Calculated properties

## Y4Te5S [#12]
r²SCAN+rVV10 results
E_f: -1.69 eV atom⁻¹

## Mn2Fe3Ge [P63/mmc], (20-23) surface
r²SCAN results
surface energy per unit area: 1.79 J m-2

## Ag2SiTe3 [#36], neutral Ag-site vacancy (VAg)
r²SCAN+rVV10 results
vacancy-induced change in total magnetic moment: 0.00 μB

## (023)-oriented ZrTi2S surface [#63]
r²SCAN results
surface energy per unit area: 1.98 J m-2

## (110)-oriented Ga4Bi3As surface [#215]
RPBE results
remark: on the Ga2BiAs side of (110), C next to Ga, O to Bi and Ga
dissociative adsorption barrier of gas-phase CO2 (RPBE): 1.802 eV
ETS for CO2 dissociation in RPBE: 1.80 eV

## Ga17O16(AsPO6)(AsO4)5 [#1]
r²SCANh results
calculated energy gap: 2.45 eV

## (001)-oriented yttrium orthoaluminate surface [#62]
r²SCAN results
surface energy per unit area: 1.81 J m-2

## barium metatantalate [#55]
r²SCAN results
modulus of rigidity: 70 GPa
elastic modulus: 180 GPa

## Li16Mn7ZrTe8O48 [#146]
r²SCAN+U results
density: 5.15 g cm⁻³
formation energy with respect to competing phases: 72 meV per atom

## Hf7SiO16 [P1], interstitial B
SCAN results
remark: may include the filling of a band
B–host binding energy for a single guest atom: -1.96 eV

## Cu7Si [Fm-3m]
r²SCAN+rVV10 results
bulk modulus B: 174 GPa

## barium calcium tantalate [#164]
HSE06 results
calculated Eg^dir: 5.05 eV
density: 7.23 g cm⁻³
formation energy with respect to competing phases: -63 meV per atom

## (100)-oriented Ba6Ga7O16 surface [#220]
r²SCAN results
non-dissociative CH4 adsorption energy with the r2SCAN functional: -0.22 eV

## Sc2Zr5O13 [#146]
r²SCAN results
formation energy of a surface O vacancy: 5.89 eV

## ErMnNi4 [#216]
r²SCAN results
density: 9.48 g cm⁻³
formation energy with respect to competing phases: 8 meV per atom
D(EF): 0.82 per eV per atom

## Hf2Zr8MnSb5 [#97]
r²SCAN results
net spin moment: 0.00 μB per atom

## Zr4CoCu [#97]
r²SCAN results
E_f: -0.12 eV atom⁻¹

## Ta2MoIr [P42/mmc], (102) surface
r²SCAN results
surface energy per unit area: 3.09 J m-2

## Bi3AsTe3 [#160]
the study of doping limits (r²SCAN+rVV10, against HSE06's band edges) results
p-type Fermi-level pinning energy above the valence-band maximum: -0.17 eV
upper limit of the Fermi level under n-type doping, measured down from the CBM: 0.46 eV

## Ti6Tl2O [#139]
r²SCAN results
maximum local magnetic moment: 0.68 μB
net magnetization: 0.00 T
Fermi-level spin polarization magnitude: 0.00 %
lowest energy among non-FM spin configurations, referenced to FM: -52 meV per magnetic atom

## aluminum monoselenide [#166]
r²SCAN results
m*_DOS,e: 1.05 m₀
hole density-of-states effective mass: 1.15 m₀
average effective mass of holes with the r²SCAN functional: 0.51 m₀
minimum energy separation to the next conduction band for states near the CBM: 1.22 eV
minimum directional electron effective mass: 0.35 m₀
effective electron mass mn* in the direction of largest mass: 0.51 m₀

## PdBi3 [#204]
r²SCAN results
calculated energy gap: 0.00 eV

## hexagonal Laves phase TaCr2
LDA results
V/N: 13.1 Å3/atom
experiment: volume = 14.11 Å³/atom (diffraction)

## RbBeBr3 [#12]
HSE06 results
calculated Eg^dir: 6.00 eV
calculated Eg^SOC: 5.88 eV

## CrSeCl [#59]
r²SCAN+rVV10 results
V/N: 21.4 Å3/atom

## NbCd7Sn8Sb8As8 [#1]
r²SCAN+rVV10 results
E_f: -0.06 eV atom⁻¹

## PbHf2O5 [Cmmm]
r²SCAN results
bulk modulus B: 185 GPa

## Mg2CdZn2Te5 [#119], substitutional In on the Mg site (InMg)
r²SCAN+rVV10, against HSE06's band edges results
position of the defect's donor level below E_CBM: 0.57 eV
ionization energy of the deepest defect level, measured from the nearer band edge: 0.57 eV

## Y7Cu2Te2 [Imm2]
r²SCAN results
bulk modulus B: 60 GPa

## Cu2ZnSiTe4 [#82]
the study of doping limits (r²SCAN, against HSE06's band edges) results
p-type Fermi-level pinning energy above the valence-band maximum: -0.08 eV
upper limit of the Fermi level under n-type doping, measured down from the CBM: 0.83 eV
lower of the two doping limits, each measured into the gap from its band edge: -0.08 eV

## InTe3 [#63]
r²SCAN+rVV10 results
net spin moment: 0.00 μB per atom

## Ge4Sb2Te7 [R-3m]
r²SCAN+D4 results
bulk modulus B: 37 GPa